DFT results

## Ca+Ge co-substituted GaN in the zinc blende structure (cation site fractions: Ca 16.7%, Ge 16.7%), stress-free, one quasi-random Ga32Ca8Ge8N48 cell
r2SCAN meta-GGA results
remark: not checked against measurements
cell parameter a: 4.610 Å

## zinc blende Zn0.67Mg0.33O with Ge on 2.08% of the cation sites and compensating vacancies on 2.08% of the cation sites, stress-free, one quasi-random Zn30Mg16GeO48 cell
GGA-PBEsol results
remark: not checked against measurements
cell parameter a: 4.556 Å

## rock-salt lutetium bismuthide (Fm-3m)
GGA-PBEsol results
remark: without dispersion, so weakly bound layers or chains may lie too far apart
unit-cell edge length a: 6.133 Å
measured: a = 6.16 Å

## palladium (Fm-3m)
RPBE results
unit-cell edge length a: 3.979 Å
measured: a = 3.888 Å (fcc)

## BaSnO3 crystallized in a perovskite lattice, (001) film at +2% biaxial strain, space group P4/mmm, pseudocubic axes a ≤ b
r²SCAN+rVV10 results
remark: not checked against measurements
lattice parameter along the a axis: 4.203 Å
b-axis lattice constant: 4.203 Å
c lattice parameter: 4.074 Å
Vf.u.: 71.98 Å3
average bond angle at the anions bridging octahedra: 180.0 deg

## layered hexagonal (held flat) GaN with Sc on 25% of the cation sites, with the dopants filling whole columns along c, stress-free, Ga36Sc12N48 cell
GGA-PBEsol results
cell parameter a: 3.419 Å
c-axis lattice constant: 4.561 Å

## wurtzite-structure AlN with 8.33% of its cation sites occupied by Y, (0001) film at 0% biaxial strain, one quasi-random Al44Y4N48 cell
r²SCAN+rVV10 results
remark: not checked against measurements
cell parameter a: 3.166 Å
c-axis lattice constant: 5.020 Å

## Re (P63/mmc)
r2SCAN meta-GGA results
unit-cell edge length a: 2.759 Å
c lattice constant: 4.460 Å

## α-molybdenum disilicide (I4/mmm)
GGA-PBEsol results
unit-cell edge length a: 3.190 Å
c lattice constant: 7.821 Å
measured: a = 3.203, c = 7.877 Å (tetragonal)

## layered hexagonal (held flat) GaN with Nd on 4.17% of the cation sites, stress-free, one quasi-random Ga46Nd2N48 cell
DFT-LDA results
remark: not checked against measurements
cell parameter a: 3.316 Å
c-axis lattice constant: 4.691 Å

## zinc- and germanium-codoped wurtzite AlN, with 16.7% and 16.7% of cation sites occupied, respectively, stress-free, one quasi-random Al32Zn8Ge8N48 cell
GGA-PBEsol results
remark: not checked against measurements
cell parameter a: 3.136 Å
c-axis lattice constant: 5.068 Å

## rock-salt phase of AlN containing 8.33 at.% Zn (cation basis) and 8.33 at.% O (anion basis), stress-free, one quasi-random Al44Zn4N44O4 cell
DFT-LDA results
remark: not checked against measurements
cell parameter a: 4.032 Å

## magnesium- and germanium-codoped wurtzite GaN, with 8.33% and 8.33% of cation sites occupied, respectively, stress-free, one quasi-random Ga40Mg4Ge4N48 cell
HSE06 hybrid DFT results
remark: not checked against measurements
cell parameter a: 3.193 Å
c-axis lattice constant: 5.186 Å

## Ge-doped polar orthorhombic Hf0.5Zr0.5O2 (Pca2₁) with Ge on 6.25% of cation sites, (111) film at +2% biaxial strain, one quasi-random Hf15Zr15Ge2O64 cell
GGA-PBEsol results
remark: not checked against measurements
cell parameter a: 5.319 Å
b lattice parameter: 5.048 Å
c-axis lattice constant: 5.066 Å

## wurtzite GaN with La on 8.33% of the cation sites, (0001) film at -3% biaxial strain, one quasi-random Ga44La4N48 cell
r²SCAN+rVV10 results
remark: not checked against measurements
cell parameter a: 3.151 Å
c-axis lattice constant: 5.351 Å

## polar orthorhombic (Pca21) HfO2 with Gd on 6.25% of the cation sites, Si on 3.12% of the cation sites and compensating vacancies on 1.56% of the O sites, stress-free, one quasi-random Hf29Gd2SiO63 cell
r2SCAN meta-GGA results
remark: not checked against measurements
cell parameter a: 5.261 Å
b lattice parameter: 5.056 Å
c-axis lattice constant: 5.087 Å

## layered hexagonal (held flat) AlN with Zn on 8.33% of the cation sites and Si on 8.33% of the cation sites, clamped to the wurtzite phase's (0001) plane at -3% biaxial strain, one quasi-random Al40Zn4Si4N48 cell
r2SCAN meta-GGA results
remark: not checked against measurements
cell parameter a: 3.012 Å
c-axis lattice constant: 4.977 Å

## Si-doped polar orthorhombic HfO2 (Pca2₁) with Si on 6.25% of cation sites, (001) film at -2% biaxial strain, one quasi-random Hf30Si2O64 cell
r²SCAN+rVV10 results
remark: not checked against measurements
cell parameter a: 5.165 Å
b lattice parameter: 4.888 Å
c-axis lattice constant: 5.084 Å

## Zn+Hf co-substituted GaN in the zinc blende structure (cation site fractions: Zn 16.7%, Hf 16.7%), stress-free, one quasi-random Ga32Zn8Hf8N48 cell
r2SCAN meta-GGA results
remark: not checked against measurements
cell parameter a: 4.589 Å

## wurtzite-structure AlN with 16.7% of its cation sites occupied by In, (0001) film at +1% biaxial strain, one quasi-random Al40In8N48 cell
r2SCAN meta-GGA results
remark: not checked against measurements
cell parameter a: 3.209 Å
c-axis lattice constant: 5.079 Å

## planar-constrained hexagonal h-GaN with 16.7% of the cations replaced by Lu, clamped to the wurtzite phase's (0001) plane at -2% biaxial strain, one quasi-random Ga40Lu8N48 cell
r²SCAN+rVV10 results
remark: not checked against measurements
cell parameter a: 3.200 Å
c-axis lattice constant: 5.540 Å

## rutile-structured TiO2, (101) film strained 25% of the way to the lattice of IrO2, space group P21/c, the ideal rutile cell's axes
r²SCAN+rVV10 results
remark: not checked against measurements
lattice parameter along the a axis: 4.595 Å
b-axis lattice constant: 4.556 Å
c lattice parameter: 2.953 Å
Vf.u.: 30.91 Å3
maximum deviation of the cell angles from 90°: 0.1 deg

## HfO2 (polar orthorhombic, Pca2_1) co-doped with Al on 12.5% and Ti on 6.25% of cation sites, with charge-compensating vacancies on 3.12% of the O sublattice, stress-free, one quasi-random Hf26Al4Ti2O62 cell
HSE06 hybrid DFT results
remark: not checked against measurements; the polar phase is strongly distorted
cell parameter a: 5.254 Å
b lattice parameter: 4.961 Å
c-axis lattice constant: 5.046 Å

## wurtzite AlN with Ca on 8.33% of the cation sites and Si on 8.33% of the cation sites, (0001) film at +1% biaxial strain, one quasi-random Al40Ca4Si4N48 cell
DFT-LDA results
remark: not checked against measurements
cell parameter a: 3.155 Å
c-axis lattice constant: 4.963 Å